Simulation summary

[optB88-vdW] TiS2 (P63mc): bulk modulus B = 44 GPa [observed: TiS2 (P-3m1): bulk modulus 45.9 GPa (by x-ray diffraction under pressure)]
[DFT-r2SCAN] cubic potassium iodide (KI) (Fm-3m, #225): bulk modulus B = 13 GPa [observed: bulk modulus 11.7 GPa]
[PET-OMat-S (machine-learned potential)] orthorhombic WNb3O8 (Pmmm, #47): bulk modulus B = 229 GPa
[r2SCAN+D3(BJ)] trigonal ZrSSe (P3m1, #156): bulk modulus B = 36 GPa
[PET-OMat-S (machine-learned potential)] In4Al2P3Sb3 (Cm): bulk modulus B = 50 GPa
[vdW-DF-cx] HfSSe (P2/m): bulk modulus B = 39 GPa
[r2SCAN+rVV10] L12 GaNi3: bulk modulus B = 206 GPa
[PET-OMat-S (machine-learned potential)] hexagonal indium(III) arsenide (InAs) (P63/mmc, #194): bulk modulus B = 55 GPa [observed: InAs (zincblende, F-43m): bulk modulus 60 GPa]
[DFT-PBEsol] rhombohedral Li3SbTe3S (R3m, #160): bulk modulus B = 6 GPa
[SevenNet-l3i5 (machine-learned potential)] monoclinic Ir2PtCoSi4 (Pm, #6): bulk modulus B = 169 GPa
[DFT-PBEsol] rock salt lanthanum arsenide (Fm-3m, #225): bulk modulus B = 72 GPa [observed: bulk modulus 92 GPa]
[DFT-PBEsol] CuAu-type In0.5Ga0.5P: bulk modulus B = 75 GPa